{"formula": "VRu2Ga", "sg": "P4/mmm, No. 123", "xc": "DFT (PBEsol)", "volume [Å³ per atom]": 13.3}
{"formula": "ε-NbN", "sg": "P63/mmc, No. 194", "case": "at 3 gigapascals", "xc": "DFT (PBEsol)", "volume [Å³ per atom]": 10.5, "observed": "NbN (Fm-3m) at ambient pressure: volume = 10.50 Å³/atom (diffraction)"}
{"formula": "Ag3Zn8", "sg": "C2/m, No. 12", "xc": "DFT (PBEsol)", "bulk modulus [GPa]": 104}
{"formula": "BiFeO3", "sg": "R3c", "xc": "AM05", "remark": "not the ground state", "net magnetic moment [μB per atom]": 0.66, "observed": "BiFeO3 (perovskite): saturation moment per atom = 0.01 μB (in a saturating field, 5 K, weak ferromagnetism of canted antiferromagnet, epitaxial film, SQUID magnetometry)"}
{"formula": "AgAlTe2", "sg": "I-42d", "xc": "MN12-SX", "computed smallest direct gap [eV]": 2.136, "observed": "band gap = 2.27 eV (300 K, room-temperature measurement quoted from Tell et al.)"}
{"formula": "orthorhombic SnS", "sg": "Pnma, No. 62", "xc": "HSE06 hybrid DFT", "computed smallest direct gap [eV]": 1.778, "observed": "smallest direct gap = 1.3 eV (alpha-SnS, orthorhombic Pnma, single crystal, 300 K, spectroscopic ellipsometry)"}
{"formula": "Mg3Sn2ZnO6", "sg": "P4mm", "case": "at 4.5 GPa", "xc": "DFT-LDA", "hole mass (harmonic mean over directions) [m_e]": 1.699}
{"formula": "1T-Gd2CCl2", "sg": "P-3m1", "xc": "DFT-LDA", "computed band gap [eV]": 0.43, "observed": "band gap = 0.39 eV (layered trigonal MXene-type, powder, UV-vis-NIR diffuse reflectance)"}
{"formula": "Ru2CoNi2Al3", "sg": "R3m, No. 160", "case": "ε_[1-100] = +1%, uniaxial", "xc": "PET-OMat-S (machine-learned potential)", "volume [Å³ per atom]": 12.6}
{"formula": "Fe5Co2Pt", "sg": "R3m, No. 160", "case": "+4.5% (0001) biaxial strain", "xc": "CHGNet 0.3.0 (machine-learned potential)", "volume [Å³ per atom]": 12.8}
{"formula": "Au2AsPO8", "sg": "P-4, No. 81", "xc": "DFT (PBEsol)", "hole mass (harmonic mean over directions) [m_e]": 2.856}
{"formula": "NiPbH6", "sg": "R-3m", "xc": "HSE06 hybrid DFT", "lattice constant a [Å]": 4.625, "lattice constant c [Å]": 11.82, "density [g/cm³]": 6.186, "mean distance to the nearest neighbour [Å]": 1.625, "shortest distance from Ni to its first shell of neighbours [Å]": 1.488, "longest distance from Ni to its first shell of neighbours [Å]": 1.488}